{"compound": "AlCuTe2", "system": "freestanding sheet, in-plane uniaxial ε = +6%, ⊥ shortest lattice translation", "method": "optB88-vdW", "electron affinity [eV]": 4.2}
{"compound": "CdSe", "space_group": "Fm-3m", "experiment": "CdSe (P63mc): shear modulus = 15.3 GPa, Young's modulus = 41 GPa (polycrystal, 298 K)", "method": "GGA-PBEsol", "mean Fermi velocity [10⁵ m/s]": 4.520, "shear modulus (Hill average) [GPa]": 31.02, "Young's modulus (Hill average) [GPa]": 81.47, "energy relative to the wurtzite structure [meV/atom]": 96.07}
{"compound": "alpha-BaO8P2Sn", "system": "under uniaxial strain of +1.6% in the [001] direction", "method": "LDA", "electron effective mass [m_e]": 0.63}
{"compound": "rhombohedral MoNb", "space_group": "R-3m, #166", "method": "r²SCAN", "volume [Å³/atom]": 17}
{"compound": "alpha-Ta2C", "space_group": "P-3m1", "system": "-0.5% biaxial strain in the (0001) plane", "method": "GGA-PBEsol", "remark": "doubtful: the k-mesh, or the interpolation on it, may be too coarse", "density of states within about 0.2 eV of the Fermi level [states/eV per atom]": 0.230, "mean Fermi velocity [10⁵ m/s]": 4.007}
{"compound": "MgCu2", "space_group": "Fd-3m", "system": "at 10 GPa", "method": "RPBE", "lowest optical phonon at the zone centre (negative if imaginary) [cm⁻¹]": 102.3}
{"compound": "hexagonal NbTe4W", "space_group": "P-6m2, #187", "method": "vdW-DF", "volume [Å³/atom]": 30}
{"compound": "monoclinic GeN4Si2", "space_group": "Cc, #9", "system": "-1% biaxial strain parallel to (001)", "method": "GFN1-xTB (tight binding)", "volume [Å³/atom]": 11}
{"compound": "Au", "experiment": "volume = 16.88 Å³/atom (293 K, diffraction)", "method": "LDA", "volume [Å³/atom]": 17}
{"compound": "monoclinic AlAs8Ga4In3", "space_group": "Pm, #6", "method": "GGA-PBE", "shortest distance from In to its first shell of neighbours [Å]": 2.623, "longest distance from In to its first shell of neighbours [Å]": 2.670}
{"compound": "tetragonal O3PbZr", "space_group": "P4mm, #99", "system": "+2.4% biaxial strain parallel to (100)", "experiment": "unstrained O3PbZr (Pbam): volume = 14.25 Å³/atom (300 K, diffraction)", "method": "GGA-PBE", "volume [Å³/atom]": 16}
{"compound": "orthorhombic Ge2NbSi2Ti", "space_group": "F222, #22", "method": "PET-OMAD-S (machine-learned potential)", "bulk modulus [GPa]": 140}
{"compound": "CoCu3", "space_group": "Cmmm", "method": "GGA-PBEsol", "formation energy [eV/atom]": 0.1}
{"compound": "chalcopyrite As2CdSi", "method": "AM05", "electron effective mass [m_e]": 0.05}
{"compound": "orthorhombic MgN2Si", "system": "+2% biaxial strain parallel to (010)", "method": "PET-OMat-S (machine-learned potential)", "energy relative to the unstrained cell [meV/atom]": 7.884, "mean in-plane stress, positive in tension [GPa]": 5.846}
{"compound": "β-quartz O2Si", "system": "+0.8% biaxial strain parallel to (11-20)", "experiment": "unstrained O2Si (P6222): volume = 13.23 Å³/atom (diffraction)", "method": "Tersoff (force field)", "volume [Å³/atom]": 14}